Computed values

[DFT-PBE] Sr2MgReO6 (Fm-3m, #225), under 20 GPa: volume = 11.3 Å³/atom; vs experimental value: Sr2MgReO6 (I4/mmm) at ambient pressure: volume 12.30 Å³/atom (diffraction)
[DFT-PBEsol] Zr3HfO8 (I-42m): volume = 11.0 Å³/atom
[PET-OMAD-S (machine-learned potential)] HfSn3O8 (P-42m, #111): volume = 11.3 Å³/atom
[DFT (LDA)] Mg2ZrSnO6 (P4/mmm, #123): volume = 12.8 Å³/atom
[DFT-PBE] pyrochlore lanthanum dititanate, [110] axis strained uniaxially by +3%: volume = 13.3 Å³/atom; vs experimental value: unstrained La2Ti2O7 (P21): volume 12.65 Å³/atom (diffraction)
[optB88-vdW] TaMoSe2Te2 (P-6m2), +1.2% uniaxial strain along [1-100]: volume = 25.1 Å³/atom
[DFT-PBE] orthorhombic nickel monogermanide (Pnma, #62): volume = 13.7 Å³/atom; vs experimental value: volume 13.40 Å³/atom (diffraction)
[rev-vdW-DF2] ordered In0.5Ga0.5Se (Cm, #8): volume = 27.3 Å³/atom
[DFT-PBEsol] NaCl-type terbium monoarsenide: volume = 23.9 Å³/atom; vs experimental value: volume 24.69 Å³/atom (diffraction)
[PET-OMAD-S+D3(BJ) (machine-learned potential)] In3Ga3Se5Te (Cm, #8): volume = 25.9 Å³/atom
[DFT (LDA)] ordered YIn0.5Ga0.5O3 (P-6m2, #187), under 1.5 GPa: volume = 12.8 Å³/atom
[DFT-PBE] Cu3BrI2 (Cm, #8), Cm atomic arrangement: volume = 26.6 Å³/atom